Simulation summary

[DFT (r2SCAN)] CaPt3Cu2 [No. 191], lattice fixed to that of BaPt3Cu2 (remark: doubtful): density of states within about 0.2 eV of the Fermi level = 0.576 states/eV per atom
[SCAN+rVV10] Nb2CSe2 [R-3m]: density of states within about 0.2 eV of the Fermi level = 0.202 states/eV per atom
[WC] HfNbGe2 [No. 44], lattice fixed to that of HfMoGe2: density of states within about 0.2 eV of the Fermi level = 0.873 states/eV per atom, mean Fermi velocity = 2.273 10⁵ m/s
[DFT-LDA] manganese ditelluride [No. 164]: density of states within about 0.2 eV of the Fermi level = 0.774 states/eV per atom, mean Fermi velocity = 3.215 10⁵ m/s, spin polarisation near the Fermi level = -51.08 %, largest spin moment on one atom = 2.259 μB, shear modulus (Hill average) = 19.71 GPa, Young's modulus (Hill average) = 51.53 GPa; vs expt.: MnTe2 (Pa-3): ordered moment 4.28 μB (for Mn, at 4 K)
[PBEsol+SOC] MgZr2C [No. 166], lattice fixed to that of MgTi2C: density of states within about 0.2 eV of the Fermi level = 0.359 states/eV per atom, mean Fermi velocity = 3.446 10⁵ m/s
[DFT (PBEsol)] Hf4MoPd [P4/mmm]: density of states within about 0.2 eV of the Fermi level = 1.171 states/eV per atom, Drude plasma energy (mean over directions) = 4.446 eV, Drude plasma energy (in the basal plane) = 4.884 eV, Drude plasma energy (along c) = 3.408 eV, resistivity times mean free path, ρλ (mean over directions) = 9.217 10⁻¹⁶ Ω m², resistivity times mean free path, ρλ (in the basal plane) = 7.577 10⁻¹⁶ Ω m²
[optB88-vdW] Nb2TaMo [No. 35]: density of states within about 0.2 eV of the Fermi level = 1.054 states/eV per atom, mean Fermi velocity = 4.846 10⁵ m/s
[DFT (PBEsol)] Ca2Pd2Cd [Immm]: density of states within about 0.2 eV of the Fermi level = 0.407 states/eV per atom, Drude plasma energy (mean over directions) = 5.104 eV, resistivity times mean free path, ρλ (mean over directions) = 13.83 10⁻¹⁶ Ω m²
[r²SCAN+SOC] LaPt2Sn [No. 166], lattice fixed to that of LaPt2Ga: density of states within about 0.2 eV of the Fermi level = 0.524 states/eV per atom, mean Fermi velocity = 5.958 10⁵ m/s
[PBEsol+SOC] LaYSn2 [No. 38]: density of states within about 0.2 eV of the Fermi level = 0.714 states/eV per atom, mean Fermi velocity = 3.485 10⁵ m/s
[DFT (r2SCAN)] Ta6CSb [No. 148]: density of states within about 0.2 eV of the Fermi level = 0.660 states/eV per atom
[AM05] Ti4Zn [No. 139], biaxially strained by -2.4% in the (100) plane: density of states within about 0.2 eV of the Fermi level = 1.116 states/eV per atom, energy relative to the unstrained cell = 11.53 meV/atom, mean in-plane stress, positive in tension = -4.875 GPa